DFT results

* Fe2P-type Pd$_2$Si, +2.4% uniaxial strain along [1-100]: PET-MAD-S 1.6 (machine-learned potential) average volume per atom 14 Å^3/atom; vs experiment: unstrained Pd2Si (P-62m): volume 13.94 Å³/atom (diffraction)
* CaZnW$_2$O$_8$ (space group P2): DFT-LDA average electron effective mass 3.21 m₀
* Cs$_2$ZnBr$_4$ (space group Pnma), +1.5% uniaxial strain along [010]: DFT (PBE) average volume per atom 42 Å^3/atom; vs experiment: unstrained Cs2ZnBr4 (Pnma): volume 38.24 Å³/atom (diffraction)
* GaAl$_6$As$_5$Sb$_2$ (space group R3m), +1.6% biaxial strain in the (0001) plane, other dimensions held: r2SCAN meta-GGA calculated band gap 0.4 eV
* MgCd$_3$Zn$_3$Se$_7$ (space group R3m), +4.5% biaxial strain in the (0001) plane, other dimensions held: DFT-LDA average electron effective mass 0.07 m₀
* V$_4$NbC$_5$ (space group I4/mmm): PET-OMat-S (machine-learned potential) polycrystalline shear modulus in the Voigt-Reuss-Hill approximation 186.4 GPa, Hill-averaged Young's modulus 455.9 GPa, elastic tensor component C$_{11}$ 522.5 GPa, elastic tensor component C$_{12}$ 183.4 GPa, elastic tensor component C$_{13}$ 123.3 GPa, elastic tensor component C$_{33}$ 563.6 GPa
* ZrTiPd$_2$Sn$_2$ (space group P-4m2), at 2 GPa: HSE06 hybrid DFT calculated band gap 0.8 eV
* ordered GaAs$_{0.25}$Sb$_{0.75}$ (space group Amm2): DFT (PBEsol) softest optical mode frequency at q = 0 (negative if unstable) 41.01 1/cm
* SrH$_4$O$_3$ (space group Pmc2$_1$), +1.6% biaxial strain in the (100) plane: optB88-vdW average volume per atom 9 Å^3/atom
* CuNbO$_3$ (space group R-3c): r2SCAN meta-GGA (remark: doubtful: it includes the strain energy of another functional's geometry) ΔE$_f$ -2.0 eV per atom
* ordered Ge$_{0.1}$Si$_{0.9}$ (space group Cm), +2% uniaxial strain along [010], other dimensions held: DFT (PBEsol) directional harmonic mean hole mass ⟨1/m$_h$*⟩⁻¹ 0.205 m₀, strain-induced change in total energy 4.517 meV per atom, longitudinal stress in uniaxial tension (+) or compression (−) 3.495 GPa
* calcite-type GaBO$_3$, +2% biaxial strain in the (10-10) plane: HSE06@PBE calculated direct band gap 5.711 eV